DFT results

[DFT-r2SCAN] Au5Ta [C2/m], (001) plane strained biaxially by +1.5%: density of states within about 0.2 eV of the Fermi level = 0.435 states/eV per atom, energy relative to the unstrained cell = 4.006 meV/atom, mean in-plane stress, positive in tension = 2.401 GPa
[SCAN+rVV10] BaCu2Si [R-3m]: volume = 20.7 Å³/atom
[DFT-PBEsol] Cd4MgS2Se3 [Imm2], (001) plane strained biaxially by +3% (remark: doubtful): static permittivity = 10.2
[DFT-r2SCAN] AlHfNi6 [P-6m2], with the lattice vectors of HfNi6Sn: phonon-limited resistivity at 300 K = 36.2 μΩ cm
[SevenNet-l3i5 (machine-learned potential)] ClCs2KO [P4/mmm]: volume = 36.3 Å³/atom
[EAM (force field)] alpha-aluminum, sheared by +1.12% between the [001] and [110] axes: energy relative to the unstrained cell = 0.206 meV/atom, shear stress = 0.355 GPa
[HISS] CrH5Rb2 [P4/mmm] (remark: not the ground state): net moment = 0.38 μB/atom
[DD-RSH-CAM] BaMg2S3 [Immm]: theoretical band gap = 3.39 eV
[DFT-HSE06] BeGeNa2SSe3 [P1] (remark: doubtful: it includes the strain energy of another functional's geometry): energy of mixing from Na2BeGeSe4 and Na2BeGeS4 in the I-4 structure = 1.166 meV/atom
[DFT-PBEsol] MnNi7 [Fm-3m]: density of states within about 0.2 eV of the Fermi level = 1.245 states/eV per atom, spin polarisation near the Fermi level = -55.18 %, shear modulus (Hill average) = 107.4 GPa, Young's modulus (Hill average) = 276.2 GPa, elastic constant C11 = 302.8 GPa, elastic constant C12 = 171.6 GPa
[AM05] OSrTeZn [P63mc]: theoretical smallest direct gap = 1.949 eV
[optB86b-vdW] NiAu2In4 [R-3m]: theoretical band gap = 0.00 eV
[DFT (LDA)] Li2S3Si [Cmc21], pressure: 6 GPa: theoretical band gap = 2.88 eV
[DFT-PBEsol] CuLa2Pd [Fm-3m]: energy of formation = -0.38 eV/atom
[DFT-r2SCAN] GaO6PS [P312]: hole mass (harmonic mean over directions) = 0.469 m_e
[optB88-vdW] Al5As3N2 [I-4m2], with the lattice vectors of Ga5N2As3: theoretical band gap = 0.77 eV
[r²SCAN+D3(BJ)] HfSe3 [P21/m], -1.5% uniaxial strain along [010]: lowest optical phonon at the zone centre (negative if imaginary) = 50.09 cm⁻¹
[DFT-r2SCAN] GaN6Sc4Y [Pmmm]: hole mass (harmonic mean over directions) = 0.370 m_e
[WC] Al4NP3 [P-4m2]: theoretical smallest direct gap = 1.019 eV
[DFT (LDA)] cadmium metastannate [R3c] (remark: doubtful: it includes the strain energy of another functional's geometry): energy of formation = -1.72 eV/atom
[DFT-r2SCAN] η-AuSn4 [Ccce], +1.6% uniaxial strain along [001]: volume = 25.7 Å³/atom; vs lab value: unstrained AuSn4 (Aea2): volume 24.84 Å³/atom (diffraction)
[DFT-PBEsol] Al4Co2Fe [I4/mmm] (remark: without LO-TO splitting): top optical phonon = 422 cm-1
[DFT-HSE06] CsKIn2O2 [Cm], +2.4% shear strain between [001] and [010]: theoretical band gap = 1.25 eV
[HSE06+D3] silyl bromide [Cmc21], pressure: 4 GPa: longest distance from Br to its first shell of neighbours = 2.239 Å, change in volume = -25.48 %
[MS-B86bl] LiGa2Ge [P4/mmm]: energy of formation = -0.16 eV/atom
[optB88-vdW] CNV2 [P-6m2]: volume = 10.3 Å³/atom
[DFT-HSE06] CuMo2Ru [Fm-3m]: theoretical band gap = 0.00 eV
[DFT-r2SCAN] Zr2CO [P4mm], on the lattice of Zr2CN: mean distance to the nearest neighbour = 2.276 Å, mean distance from the O site to its 6 nearest neighbours = 2.347 Å
[PET-MAD-S 1.6+D3(BJ) (machine-learned potential)] tetrafluorosilane [I-43m], pressure: 6 GPa (remark: without LO-TO splitting): top optical phonon = 978 cm-1
[DFT-PBEsol] C4HfMo2Ta [Cmmm]: density of states within about 0.2 eV of the Fermi level = 0.415 states/eV per atom, shear modulus (Hill average) = 204.1 GPa, Young's modulus (Hill average) = 505.9 GPa, Poisson's ratio (Hill average) = 0.239, longitudinal speed of sound in a polycrystal = 7.193 km/s, transverse speed of sound in a polycrystal = 4.210 km/s
[r²SCAN+rVV10] SiP [P-3m1], -2% biaxial strain in the (0001) plane: energy relative to the unstrained cell = 11.44 meV/atom, mean in-plane stress, positive in tension = -4.457 GPa
[DFT-PBEsol] Al4GeO8 [C2/m], uniaxially strained by +2% along [100]: theoretical smallest direct gap = 3.915 eV